Simulation summary

Formula & Symmetry & System & Theory & Remark & Result & lab value \\
\hline
Sr₂CuO₂Se & P4/mmm, No. 123 & - & OFR2 & - & near-Fermi-level density of states (DOS, window half-width ≈ 0.4 eV) 0.244 states/eV per atom & - \\
Y2ZnNiB2N2 & P-4m2 & - & hybrid DFT (HSE06) & doubtful: it includes the strain energy of another functional's geometry & formation energy from the elements -1.00 eV per atom & - \\
TiNbO₄ & I-4m2, No. 119 & -1% uniaxial deformation along [001] & DFT (PBEsol) & - & lowest optical phonon frequency at Γ (imaginary shown as negative) 130.5 cm⁻¹ & - \\
Pd₅Sn & C2/m, No. 12 & - & hybrid DFT (HSE06) & - & lowest optical phonon frequency at Γ (imaginary shown as negative) 76.86 cm⁻¹ & - \\
CaF2 & Fm-3m & +2.25% shear strain between [001] and [110] & HSEsol & - & computed minimum direct energy gap 9.560 eV & unstrained CaF2 (Fm-3m): smallest direct gap 12.1 eV (far-UV reflectance) \\
In5GaAs3P3 & P3m1 & - & PET-MAD-S 1.6 (machine-learned potential) & - & volume 26.1 Å³/atom & - \\
Li₃TaTe₄ & P-43m, No. 215 & - & hybrid DFT (HSE06) & - & computed minimum direct energy gap 2.796 eV & - \\
TaMn₄Ru & F-43m, No. 216 & -2% (111) biaxial strain & DFT (r2SCAN) & - & lowest optical phonon frequency at Γ (imaginary shown as negative) 114.8 cm⁻¹ & - \\
Au₃Al & P-6m2, No. 187 & - & r2SCAN-L & - & volume 17.6 Å³/atom & - \\
LuTeH & P-6m2, No. 187 & - & PET-OMat-S (machine-learned potential) & - & volume 18.5 Å³/atom & - \\
Nb₄AuGaC₂ & P-6m2, No. 187 & - & DFT (r2SCAN) & - & formation energy from the elements -0.58 eV per atom & - \\
NiAlSb & F-43m, No. 216 & - & DFT (r2SCAN) & - & ρ_calc 6.666 g cm⁻³; mean NN distance 2.560 Å; lattice parameter a 5.913 Å; average distance from the Sb site to its 4 nearest neighbors 2.560 Å & - \\
LiTaO₂ & P6₃/mmc, No. 194 & - & r2SCAN+D3(BJ) & - & CBM effective mass 1.62 m₀ & - \\
CsLaTe2 & R-3m & - & PET-MAD-S 1.6 (machine-learned potential) & - & formation energy from the elements -1.81 eV per atom & - \\
BaRuPb₂O₆ & R-3, No. 148 & - & revTPSS & - & near-Fermi-level density of states (DOS, window half-width ≈ 0.2 eV) 0.290 states/eV per atom; spin polarization near E_F 70.53 %; largest atomic spin magnetic moment 1.348 μ_B & - \\
Ag2MnGeS4 & I-4 & - & PBEsol+SOC & - & magnetic moment 0.00 μB/atom & - \\
Ag₂GeTe₃ & Cmc2₁, No. 36 & same cell size and shape as Ag₂SiTe₃ & DFT (r2SCAN) & - & mean NN distance 2.632 Å; average distance from the Ge site to its 4 nearest neighbors 2.610 Å & - \\
SiC & P-6m2, No. 187 & at p = 2 GPa & r2SCAN+rVV10 & - & volume 13.2 Å³/atom & SiC (R3m) at ambient pressure: volume 10.33 Å³/atom (diffraction) \\
Hf₂Co & I4/mcm, No. 140 & - & PET-OMat-S (machine-learned potential) & - & single-crystal elastic constant C44 26.17 GPa; isotropic Poisson ratio (VRH) 0.401 & - \\
InAsSnS & R3m & - & DFT (PBEsol) & - & volume 26.6 Å³/atom & - \\
Na₂CuAsTe₄ & I-42m, No. 121 & - & DFT (PBEsol) & - & computed bandgap energy 0.00 eV & - \\
MgZrCu & P4/nmm, No. 129 & - & AM05 & - & formation energy from the elements -0.07 eV per atom & - \\
TiAg₃ & P6₃/mmc, No. 194 & +2% (0001) biaxial strain, out-of-plane dimension fixed & DFT (r2SCAN) & - & magnetic moment 0.42 μB/atom & - \\
KNaSb₂O₄ & C2, No. 5 & - & DFT (r2SCAN) & - & computed bandgap energy 2.38 eV & - \\
CsRbK₂ZnAs₂ & R3m, No. 160 & - & SCAN+rVV10 & - & CBM effective mass 0.27 m₀ & - \\
ZnInAsSe & R3m, No. 160 & -0.5% (0001) biaxial strain & DFT (r2SCAN) & - & volume 25.7 Å³/atom & - \\
CaSc₂TiO₆ & R3, No. 146 & - & DFT (PBEsol) & - & B_0 168 GPa & - \\
In₄AlP₃Sb₂ & Imm2, No. 44 & - & r2SCAN+SOC & - & computed minimum direct energy gap 0.354 eV & - \\
Rh & I4/mmm & - & GFN1-xTB (tight binding) & - & volume 14.6 Å³/atom & Rh (Fm-3m): volume 13.75 Å³/atom (diffraction) \\
ordered W₀.₇₅Mo₀.₂₅C & Cmm2, No. 35 & - & hybrid DFT (HSE06) & - & volume 10.2 Å³/atom & - \\
Mg₃HfZr₅N₃ & Cm, No. 8 & - & OFR2 & - & computed bandgap energy 0.00 eV & - \\
Ni₅Ag & Cmmm, No. 65 & - & r2SCAN+rVV10 & - & magnetic moment 0.57 μB/atom & - \\